vdW-DF2 predicts that sudovikovite (platinum diselenide) (uniaxial strain ∥ [11-20]: +0.5%) has a volume of 25.1 Å³/atom. In experiments on unstrained PtSe2 (P-3m1), the volume is 20.18 Å³/atom (diffraction).
DFT-LDA gives CsRbMg3SiAs4 (P2) a volume of 26.0 Å³/atom.
r²SCAN predicts that rhombohedral MgB$_2$SiO$_6$ (R-3) has a volume of 8.2 Å³/atom.
HSE gives tetragonal ordered Mg$_{0.5}$Cd$_{0.5}$PtIn (P-4m2) a volume of 21.5 Å³/atom.